{"compound": "Pt2NiAg2Cu7", "space_group": "Pmmm", "system": "under 16 GPa pressure", "method": "PW91", "remark": "doubtful: the average over energy may be far from the value at the Fermi level itself, and can even change the other way", "density of states within about 0.4 eV of the Fermi level [states/eV per atom]": 0.434}
{"compound": "NbSi2C3", "space_group": "P3m1", "system": "biaxially strained by -1.2% in the (11-20) plane", "method": "DFT-r2SCAN", "density of states within about 0.4 eV of the Fermi level [states/eV per atom]": 0.274, "energy relative to the unstrained cell [meV/atom]": 4.960, "mean in-plane stress, positive in tension [GPa]": -5.713}
{"compound": "Ta2NbCN2", "space_group": "Cm", "system": "Cm atomic arrangement with 67% mixed pairs", "method": "optB88-vdW", "density of states within about 0.4 eV of the Fermi level [states/eV per atom]": 0.244}
{"compound": "ZrCoAs", "space_group": "P4/nmm", "method": "DFT-r2SCAN", "density of states within about 0.4 eV of the Fermi level [states/eV per atom]": 0.698, "energy relative to the F-43m order [meV/atom]": 711.2}
{"compound": "TiVO4", "space_group": "I41md", "method": "DFT-r2SCAN", "density of states within about 0.4 eV of the Fermi level [states/eV per atom]": 0.251, "spin polarisation near the Fermi level [%]": 99.70, "largest spin moment on one atom [μB]": 0.821}
{"compound": "CSi2", "space_group": "P3m1", "method": "DFT-r2SCAN", "density of states within about 0.4 eV of the Fermi level [states/eV per atom]": 0.190}
{"compound": "TaPt3S6Se2", "space_group": "P2/m", "system": "biaxially strained by +1% in the (100) plane", "method": "GFN1-xTB (tight binding)", "remark": "doubtful: the average over energy may be far from the value at the Fermi level itself, and can even change the other way", "density of states within about 0.4 eV of the Fermi level [states/eV per atom]": 0.355}
{"compound": "hP12-tungsten diboride", "space_group": "P63/mmc", "method": "DFT-PBE", "density of states within about 0.4 eV of the Fermi level [states/eV per atom]": 0.281}
{"compound": "RhPtCu3Al10", "space_group": "Pm", "method": "DFT-PBE", "density of states within about 0.4 eV of the Fermi level [states/eV per atom]": 0.336}
{"compound": "W3TiS4Te4", "space_group": "Pm", "method": "PBE+D3(BJ)", "density of states within about 0.4 eV of the Fermi level [states/eV per atom]": 0.441}
{"compound": "Cu9InSnSb", "space_group": "P4mm", "method": "DFT-PBE", "density of states within about 0.4 eV of the Fermi level [states/eV per atom]": 0.300}
{"compound": "Ti3Mo3C4Si2", "space_group": "P3m1", "system": "biaxially strained by +0.8% in the (0001) plane", "method": "DFT-PBEsol", "density of states within about 0.4 eV of the Fermi level [states/eV per atom]": 0.494, "energy relative to the unstrained cell [meV/atom]": 1.272, "mean in-plane stress, positive in tension [GPa]": 2.650}
{"compound": "WReS4", "space_group": "P21/m", "system": "under 3 GPa pressure", "method": "DFT (LDA)", "density of states within about 0.4 eV of the Fermi level [states/eV per atom]": 0.335}
{"compound": "HfNb3C4", "space_group": "Pmmn", "method": "DFT-PBEsol", "density of states within about 0.4 eV of the Fermi level [states/eV per atom]": 0.442}
{"compound": "MnPd2Sb", "space_group": "P4/mmm", "system": "ferromagnetic (110) planes stacked antiferromagnetically", "method": "AM05", "density of states within about 0.4 eV of the Fermi level [states/eV per atom]": 0.609, "largest spin moment on one atom [μB]": 3.826, "observed": "MnPd2Sb (Fm-3m): ordered moment = 4.4 μB (for Mn, magnetic and neutron diffraction study)"}
{"compound": "ZrTiVN3", "space_group": "P-3m1", "system": "P-3m1 atomic arrangement with 33% mixed pairs", "method": "DFT-PBE", "density of states within about 0.4 eV of the Fermi level [states/eV per atom]": 0.559, "energy relative to the P3m1 order [meV/atom]": 0.685}
{"compound": "NbMo3S8", "space_group": "Pmm2", "method": "r2SCAN+D3(BJ)", "density of states within about 0.4 eV of the Fermi level [states/eV per atom]": 0.222}
{"compound": "AlPN2", "space_group": "P3m1", "method": "optB88-vdW", "density of states within about 0.4 eV of the Fermi level [states/eV per atom]": 0.166}
{"compound": "Ta5N6", "space_group": "P63/mcm", "method": "rev-vdW-DF2", "remark": "doubtful", "density of states within about 0.4 eV of the Fermi level [states/eV per atom]": 0.280}
{"compound": "ordered PtSe1.5Te0.5", "space_group": "P-3m1", "system": "biaxially strained by -2% in the (0001) plane", "method": "PBE+D3(BJ)", "remark": "doubtful: it relaxed to a cell whose proportions differ from the given one's by over 8%", "density of states within about 0.4 eV of the Fermi level [states/eV per atom]": 0.340, "energy relative to the unstrained cell [meV/atom]": 9.367, "mean in-plane stress, positive in tension [GPa]": -3.630}
{"compound": "CdMnTe2", "space_group": "Pmmm", "system": "+1.2% shear strain between [010] and [100]", "method": "revTPSS", "remark": "doubtful", "density of states within about 0.4 eV of the Fermi level [states/eV per atom]": 0.185}
{"compound": "LaTiO3 (lanthanum titanium trioxide)", "space_group": "Pnma", "system": "in the unit cell of LaLuO3", "method": "DFT-PBEsol", "density of states within about 0.4 eV of the Fermi level [states/eV per atom]": 0.532}
{"compound": "Ti8BiO7", "space_group": "Cmmm", "system": "(001)-plane biaxial strain: +2.4%, cell clamped out of plane", "method": "DFT-PBE", "density of states within about 0.4 eV of the Fermi level [states/eV per atom]": 0.586, "spin polarisation near the Fermi level [%]": 13.25, "largest spin moment on one atom [μB]": 0.262, "mean in-plane stress, positive in tension [GPa]": 7.776}
{"compound": "Ta2W3Ge2Si8", "space_group": "Fmm2", "system": "biaxially strained by +1% in the (001) plane", "method": "DFT-r2SCAN", "density of states within about 0.4 eV of the Fermi level [states/eV per atom]": 0.239, "energy relative to the unstrained cell [meV/atom]": 3.956, "mean in-plane stress, positive in tension [GPa]": 4.421}
{"compound": "Fe", "space_group": "I4/mmm", "system": "-0.8% uniaxial strain along [100]", "method": "DFT-PBEsol", "density of states within about 0.4 eV of the Fermi level [states/eV per atom]": 1.292, "largest spin moment on one atom [μB]": 1.559, "observed": "unstrained Fe (γ (fcc)): ordered moment = 0.7 μB (for Fe, precipitates in fcc copper, 1.5-4.6 K, neutron diffraction)"}
{"compound": "Ta3TiSi8", "space_group": "C222", "method": "DFT (LDA)", "density of states within about 0.4 eV of the Fermi level [states/eV per atom]": 0.311}
{"compound": "VWO5", "space_group": "Pmn21", "system": "at 6 GPa", "method": "DFT-PBEsol", "density of states within about 0.4 eV of the Fermi level [states/eV per atom]": 0.273, "spin polarisation near the Fermi level [%]": 52.37}
{"compound": "Sr2Cu3O4Br2", "space_group": "I4/mmm", "system": "uniaxially strained by +0.5% along [001]", "method": "DFT-r2SCAN", "density of states within about 0.4 eV of the Fermi level [states/eV per atom]": 0.178, "spin polarisation near the Fermi level [%]": 15.06, "largest spin moment on one atom [μB]": 0.623}
{"compound": "RhCo6Ni5", "space_group": "P3m1", "system": "uniaxial strain ∥ [0001]: +1.6%, transverse dimensions constant", "method": "DFT-PBE", "density of states within about 0.4 eV of the Fermi level [states/eV per atom]": 1.189, "spin polarisation near the Fermi level [%]": -60.33, "largest spin moment on one atom [μB]": 1.775, "energy relative to the unstrained cell [meV/atom]": 3.393, "uniaxial stress, positive in tension [GPa]": 5.751}
{"compound": "TiReS2Se2", "space_group": "Pm", "system": "biaxially strained by +1% in the (001) plane", "method": "DFT (LDA)", "density of states within about 0.4 eV of the Fermi level [states/eV per atom]": 0.511}
{"compound": "ReMoSe4", "space_group": "Pmma", "system": "under 2 GPa pressure", "method": "optB86b-vdW", "density of states within about 0.4 eV of the Fermi level [states/eV per atom]": 0.410}
{"compound": "WReS2Te2", "space_group": "Pm", "method": "PBE+D3(BJ)", "density of states within about 0.4 eV of the Fermi level [states/eV per atom]": 0.364}